First-principles data

Task: estimate the DFT-LDA result for K2NiF4-type Ba$_{2}$S$_{4}$Zr (biaxially strained by +1% in the (001) plane).
Answer: minimum optical phonon frequency ω$_{min}$ at the Γ point (imaginary modes negative) -40.30 cm^-1

Task: estimate the DFT (PBEsol) result for CdSc$_{4}$Se$_{8}$Zn in C2, #5 (constrained to the ZnCdIn$_{4}$Se$_{8}$ lattice).
Answer: average nearest-neighbor distance ⟨d$_{NN}$⟩ 2.515 Å and avg. NN distance at the Sc site (4 neighbors) 2.556 Å

Task: estimate the PBE+D3 result for InAlN2 in Cm.
Answer: average electron effective mass 0.16 m_e

Task: estimate the MACE-MPA-0 (machine-learned potential) result for BaPt3O6 in Cmmm.
Answer: ΔH$_{f}$ -1.1 eV/atom

Task: estimate the DFT (PBEsol) result for GaS$_{6}$Ti$_{2}$Tl in Pmm2, #25 (uniaxial ε_[100] = -1.5%, ε$_{⊥}$ = 0).
Answer: average nearest-neighbor distance ⟨d$_{NN}$⟩ 2.329 Å, minimum distance from Ti to its nearest neighbors 2.129 Å and maximum first-shell bond length around titanium 2.578 Å

Task: estimate the DFT-LDA result for an isolated sheet of GeS (constrained to the GeSe lattice).
Answer: valence band maximum below the vacuum level 5.3 eV

Q: What does DFT (PBE) give for InN$_{6}$Sc$_{2}$Y$_{3}$ in P3m1, #156 (biaxially strained by +1% in the (0001) plane)?
A: The atomic volume is 14 Å3/atom.

Q: What does DFT (PBE) give for NbP$_{2}$Ta in P-6m2, #187?
A: The ΔH$_{f}$ is -0.6 eV/atom.

In the lab, CeAuSb2 (P4/nmm) shows a = 4.398, c = 10.306 Å (tetragonal, SDW A phase, single crystal, 1.7 K, time-of-flight neutron diffraction).
Q: What does DFT (PBEsol) give for CeAuSb2 in P4/nmm?
A: The lattice parameter along the a axis is 4.401 Å, the unit-cell edge length c is 9.838 Å, the D$_{calc}$ is 10.12 g cm⁻³ and the average nearest-neighbor distance ⟨d$_{NN}$⟩ is 3.004 Å.

Task: estimate the AM05 result for LiMg7 in P-6m2.
Answer: atomic volume 22 Å3/atom

Task: estimate the r2SCAN meta-GGA result for AgF$_{4}$Ni in P2$_{1}$/c, #14.
Answer: largest local spin magnetic moment μ$_{spin}$ 1.680 μ_B

Task: estimate the MACE-MPA-0 (machine-learned potential) result for CoMn$_{6}$Mo in P-6m2, #187.
Answer: minimum optical phonon frequency ω$_{min}$ at the Γ point (imaginary modes negative) 56.78 cm^-1

Task: estimate the HSE06@PBE result for PtS$_{4}$Zr in P3m1, #156.
Answer: theoretical band gap 1.2 eV

Q: What does DFT-LDA give for Cu2CdGeSe4 in I-42m?
A: The atomic volume is 23 Å3/atom.

Task: estimate the SevenNet-l3i5 (machine-learned potential) result for W2CrN3 in P-6m2 (remark: not the ground state).
Answer: ΔH$_{f}$ -0.3 eV/atom

Task: estimate the Stillinger-Weber (force field) result for SeTeZn$_{2}$ in R3m, #160.
Answer: incompressibility 78 GPa